SnBiSbTe4 in R3m
functional: r2SCAN+rVV10
theoretical widest gap near the Fermi level: 0.399 eV
theoretical gap between filled and empty levels: 0.399 eV

YZnGaO4 in R3m
functional: vdW-DF2
theoretical widest gap near the Fermi level: 2.476 eV
theoretical gap between filled and empty levels: 2.476 eV

MgZnO2 in P-4m2, neutral vacant O site, calculated in a cell of 32 atoms
functional: r2SCANh
theoretical widest gap near the Fermi level: 3.298 eV
theoretical gap between filled and empty levels: 3.298 eV
lab value: MgZnO2 (alloy, P63mc): band gap 4.5 eV (film)

GaAl2InO6 in R3, neutral Ga on the Al site (site 2 of 2), calculated in a cell of 40 atoms
functional: HSE06@PBE
theoretical widest gap near the Fermi level: 4.869 eV
theoretical gap between filled and empty levels: 4.869 eV

WMoSeTe3 in P3m1
functional: LDA
theoretical widest gap near the Fermi level: 0.621 eV
theoretical gap between filled and empty levels: 0.621 eV

α-germanium nitride, neutral O at an interstitial site, calculated in a cell of 28 atoms
functional: HSE06@PBE
theoretical widest gap near the Fermi level: 3.731 eV
theoretical gap between filled and empty levels: 3.731 eV

HfZr3O8 in Amm2
functional: PBE0@PBE
theoretical widest gap near the Fermi level: 6.895 eV
theoretical gap between filled and empty levels: 6.895 eV

Tl3AsSe3 in R3m, neutral As vacancy, 28-atom cell
functional: r²SCAN
theoretical widest gap near the Fermi level: 0.764 eV
theoretical gap between filled and empty levels: 0.000 eV
lab value: undoped Tl3AsSe3 (R3m): band gap 1.3 eV

Cs2SnBr3I3 in Fmm2
functional: HSE06
theoretical widest gap near the Fermi level: 2.403 eV
theoretical gap between filled and empty levels: 1.418 eV
lab value: Cs2SnBr3I3 (cubic, Fm-3m): band gap 1.43 eV

ScBi2SbTe6 in Cm, neutral vacant Te site (site 2 of 6), calculated in a cell of 30 atoms
functional: r2SCAN0
theoretical widest gap near the Fermi level: 1.218 eV
theoretical gap between filled and empty levels: 1.218 eV

willemite-II silicon nitride, Al on the Si site, 1 out of 24
functional: PBE
theoretical widest gap near the Fermi level: 3.944 eV
theoretical gap between filled and empty levels: 0.000 eV
lab value: undoped Si3N4 (amorphous): band gap 5.0 eV (stoichiometric)

aluminum selenide (Al2Se3) in R3, neutral vacant Al site (3-fold site), calculated in a cell of 30 atoms
functional: LDA
remark: doubtful: the cell, or its vacuum, may be too small for this result
theoretical widest gap near the Fermi level: 0.757 eV
lab value: undoped Al2Se3 (wurtzite, P63mc): band gap 3.1 eV (298 K)